{"formula": "Ni3TeO6", "sg": "R3", "xc": "r2SCAN+U", "E_f [eV atom⁻¹]": -1.26, "experimental value": "formation enthalpy -1265 kJ/mol (powder, 298 K, transpiration vapour pressure)"}
{"formula": "magnesium cadmium sulfide Mg3CdS4", "sg": "P-43m, no. 215", "xc": "DD-r2SCANH with spin-orbit coupling", "calculated E_gap [eV]": 4.81}
{"formula": "K2NiF4", "sg": "I4/mmm", "case": "transition: Néel", "xc": "PBE force theorem", "θ_CW (magnetic force theorem) [K]": -485, "width of the magnon spectrum from force-theorem calculations [meV]": 175, "magnon velocity from the magnetic force theorem [km s⁻¹]": 75.4}
{"formula": "half-Heusler LiInSn", "xc": "DFT (PBE)", "E_f [eV atom⁻¹]": -0.22}
{"formula": "titanium vanadium oxide TiV2O7", "sg": "P21/m, no. 11", "xc": "r2SCAN+rVV10", "bulk elastic modulus [GPa]": 41}
{"formula": "manganese vanadium oxide Mn5VO8", "sg": "Cm, no. 8", "xc": "r2SCAN+U", "atomic volume [Å3/atom]": 11.3}
{"formula": "NbBr2Cl2", "sg": "Immm", "xc": "r2SCAN+D4", "total magnetic moment per atom [μB per atom]": 0.00}
{"formula": "Ti4RuB2As", "sg": "I4/mcm, no. 140", "xc": "r2SCAN meta-GGA", "E_f [eV atom⁻¹]": -0.93}
{"formula": "calcium aluminum germanide CaAl2Ge2", "sg": "P-3m1, no. 164", "xc": "r2SCAN meta-GGA", "volumetric mass density [g/cm³]": 3.69, "signed distance to the hull of all other phases (positive above) [meV/atom]": -136, "atomization energy per atom [eV atom⁻¹]": 3.89, "density of states at the Fermi energy [per eV per atom]": 0.05}
{"formula": "Ti-Ni-Bi compound Ti4NiBi2", "sg": "I4/mcm, no. 140", "xc": "DFT (PBE)", "volumetric mass density [g/cm³]": 8.10, "signed distance to the hull of all other phases (positive above) [meV/atom]": -57, "atomization energy per atom [eV atom⁻¹]": 4.72, "density of states at the Fermi energy [per eV per atom]": 1.15}
{"formula": "titanium manganese hydride Ti6Mn7H2", "sg": "C2/m, no. 12", "xc": "r2SCAN meta-GGA", "highest magnetic moment on any atom [μB]": 3.00, "μ_0M [T]": 0.32, "absolute spin polarisation at the Fermi level [%]": 6}
{"formula": "wurtzite-derived BeSiN2", "xc": "DFT (PBE)", "volumetric mass density [g/cm³]": 3.19, "signed distance to the hull of all other phases (positive above) [meV/atom]": -136, "atomization energy per atom [eV atom⁻¹]": 5.91, "experimental value": "density 3.24 g/cm³ (298 K, X-ray)"}
{"formula": "lanthanum palladium arsenide LaPdAs", "sg": "P63/mmc, no. 194", "xc": "r2SCAN meta-GGA", "DOS(E_F)/(mean DOS on the emptier side)": 0.36, "average electronic DOS on the emptier side of E_F [per eV per atom]": 0.32}
{"formula": "titanium indium antimonide Ti6InSb", "sg": "Pm-3, no. 200", "xc": "DFT (PBE)", "E_f [eV atom⁻¹]": -0.25}
{"formula": "cesium tantalum nitride CsTaN2", "sg": "I-42d, no. 122", "xc": "r2SCANh", "calculated E_gap [eV]": 3.21, "experimental value": "CsTaN2 (Fd-3m): band gap 2.2 eV (powder, diffuse reflectance)"}
{"formula": "cadmium cobalt oxide CdCo2O4", "sg": "Fd-3m, no. 227", "xc": "r2SCAN meta-GGA", "total magnetic moment per atom [μB per atom]": 0.00}
{"formula": "scandium nickel silicide Sc3Ni2Si2", "sg": "C2/m, no. 12", "xc": "DFT (PBE)", "total magnetic moment per atom [μB per atom]": 0.00}
{"formula": "RbAl(SO4)2", "sg": "P-3m1, no. 164", "xc": "HSE06 hybrid DFT", "calculated E_gap [eV]": 7.70}
{"formula": "Y-Rh-Sn compound YRhSn", "sg": "Pnma, no. 62", "xc": "r2SCAN meta-GGA", "E_f [eV atom⁻¹]": -0.95}
{"formula": "dysprosium vanadium oxide DyVO4", "sg": "I41/amd, no. 141", "xc": "DFT (PBE)", "volumetric mass density [g/cm³]": 5.65, "signed distance to the hull of all other phases (positive above) [meV/atom]": -200}
{"formula": "ilmenite FeTiO3", "xc": "r2SCAN meta-GGA", "volumetric mass density [g/cm³]": 4.91, "signed distance to the hull of all other phases (positive above) [meV/atom]": 28, "atomization energy per atom [eV atom⁻¹]": 6.12, "experimental value": "density 4.72 g/cm³"}
{"formula": "Ba4Mn2Ti3As2O9", "sg": "I4mm", "xc": "r2SCAN+rVV10", "highest magnetic moment on any atom [μB]": 3.74, "μ_0M [T]": 0.00, "absolute spin polarisation at the Fermi level [%]": 0.0, "E(lowest non-FM order) − E(FM) [meV per magnetic atom]": -485}
{"formula": "sodium molybdenum oxide NaMoO3", "sg": "R-3, no. 148", "case": "double counting: following, kelvin: 600", "xc": "PBEsol+DMFT at 600 K", "spectral weight on magnetic ions normalised to the total at the poorer edge of the DMFT energy gap, assigned 0 if there is no gap or a broad band sets it [%]": 0.0}
{"formula": "(As4S4)2(SCl2)", "sg": "P1", "xc": "r2SCAN+D4", "calculated minimum direct band gap [eV]": 1.99}
{"formula": "MnAsO4", "sg": "I41md", "xc": "r2SCAN+rVV10", "total magnetic moment per atom [μB per atom]": 0.66}
{"formula": "mercury cadmium selenide HgCdSe2", "sg": "P-4m2, no. 115", "xc": "HSE06 hybrid DFT", "calculated minimum direct band gap [eV]": 0.64}
{"formula": "gold thallium telluride Au3Tl2Te2", "sg": "Pmmn, no. 59", "xc": "r2SCAN+rVV10", "total magnetic moment per atom [μB per atom]": 0.00}
{"formula": "BaMnAs2", "sg": "P21/m", "xc": "r2SCAN meta-GGA", "E_f [eV atom⁻¹]": -0.96}
{"formula": "Mn-Rh-Zn compound MnRh2Zn", "sg": "Fm-3m, no. 225", "xc": "r2SCAN meta-GGA", "total magnetic moment per atom [μB per atom]": 0.00}
{"formula": "La-Mn-Ni compound LaMn2Ni3", "sg": "P6/mmm, no. 191", "xc": "r2SCAN meta-GGA", "atomic volume [Å3/atom]": 15.7}
{"formula": "lanthanum copper hafnium oxide LaCu3Hf4O12", "sg": "Im-3, no. 204", "xc": "r2SCAN meta-GGA", "E_f [eV atom⁻¹]": -2.87}
{"formula": "Sm-Pd-Ga compound SmPdGa3", "sg": "I4mm, no. 107", "xc": "DFT (PBE)", "E_f [eV atom⁻¹]": -0.69}